Calculated properties

Formula & Symmetry & Case & measured & Theory & Remark & Volume per atom [Å³/atom] \\
\hline
Ni₂CoSi₆ & I4/mmm & - & - & revPBE & - & 13 \\
GeSiO₄ & Ima2 & - & - & rigid-ion Morse (force field) & - & 21 \\
Sc2GeHfO7 & Cm & - & - & r2SCAN & - & 14 \\
TaBiBa₂O₆ & I4/m & - & - & PET-OMAD-S (machine-learned potential) & - & 16 \\
Ga2SbAs & R3m & - & - & PET-OMat-S (machine-learned potential) & - & 27 \\
SnIn₂Bi₃Au₃ & P3m1 & +2% biaxial strain in the (0001) plane & - & PET-OMAD-S (machine-learned potential) & - & 26 \\
ZnRhNiSi & F4̄3m & at 6 GPa & - & PBE & - & 12 \\
Ir₂WNbO₈ & Pm & - & - & MACE-MPA-0 (machine-learned potential) & doubtful: it relaxed to a cell whose proportions differ from the given one's by over 8% & 12 \\
BeAgP & P4/nmm & - & - & PBE & - & 15 \\
Fe₂BiTiO₆ & R3 & -2.25% uniaxial strain along [0001] & - & PBEsol & not the ground state & 11 \\
ZnK₄As₂ & R3̄m & - & volume 36.67 Å³/atom (293 K, diffraction) & PET-OMat-S (machine-learned potential) & - & 38 \\
AlGa₂As₃ & I4̄m2 & +2% biaxial strain in the (001) plane & - & PBEsol+D3(BJ) & - & 23 \\